Simulation summary

[MACE-MPA-0 (machine-learned potential)] BaZnGe (space group P63/mmc) (remark: without LO-TO splitting): highest-frequency Γ mode without LO–TO splitting = 157 cm⁻¹
[r2SCAN] YCu₄Zn₂ (space group #139), +1.5% biaxial strain parallel to (001) (remark: without LO-TO splitting): highest-frequency Γ mode without LO–TO splitting = 271 cm⁻¹
[r2SCAN] MgPtZnIn (space group #216) (remark: without LO-TO splitting): highest-frequency Γ mode without LO–TO splitting = 238 cm⁻¹
[PBEsol] Sr₂IrRhN₂ (space group #47) (remark: without LO-TO splitting): highest-frequency Γ mode without LO–TO splitting = 864 cm⁻¹
[SevenNet-0 (machine-learned potential)] HfZr₂ (space group #191) (remark: without LO-TO splitting): highest-frequency Γ mode without LO–TO splitting = 109 cm⁻¹
[PBEsol] RbGaIn₂Cl₆ (space group #146), in the unit cell of RbScIn₂Cl₆ (remark: without LO-TO splitting): highest-frequency Γ mode without LO–TO splitting = 268 cm⁻¹
[PET-OMAD-S (machine-learned potential)] Zr₂TiPt (space group #123), in the unit cell of Zr₂TiNi (remark: without LO-TO splitting): highest-frequency Γ mode without LO–TO splitting = 245 cm⁻¹
[MACE-MPA-0 (machine-learned potential)] W₄AlC₂As (space group #187) (remark: without LO-TO splitting): highest-frequency Γ mode without LO–TO splitting = 415 cm⁻¹
[SevenNet-l3i5 (machine-learned potential)] Ti₂CoAl (space group #216) (remark: without LO-TO splitting): highest-frequency Γ mode without LO–TO splitting = 314 cm⁻¹
[r2SCAN] ordered In₀.₇₅Al₀.₂₅P₀.₂₅As₀.₇₅ (space group #160) (remark: without LO-TO splitting): highest-frequency Γ mode without LO–TO splitting = 363 cm⁻¹
[HISS] Re₂GaC (space group #160) (remark: without LO-TO splitting): highest-frequency Γ mode without LO–TO splitting = 724 cm⁻¹
[PET-MAD-S 1.6 (machine-learned potential)] Fr₂KInH₂F₄ (space group #139) (remark: without LO-TO splitting): highest-frequency Γ mode without LO–TO splitting = 1605 cm⁻¹
[HSE06+D3(BJ)] sulphur dioxide (space group #19) (remark: without LO-TO splitting): highest-frequency Γ mode without LO–TO splitting = 1391 cm⁻¹; vs observed: SO2 (Aea2): highest zone-centre phonon 1322 cm⁻¹ (infrared absorption)
[r2SCAN] Al2BAs3 (space group I-4m2), on the lattice of Al2BP3 (remark: without LO-TO splitting): highest-frequency Γ mode without LO–TO splitting = 657 cm⁻¹
[HSE06] AlMo₅ (space group #65) (remark: without LO-TO splitting): highest-frequency Γ mode without LO–TO splitting = 325 cm⁻¹
[LDA] HfRu₃B (space group #221) (remark: without LO-TO splitting): highest-frequency Γ mode without LO–TO splitting = 685 cm⁻¹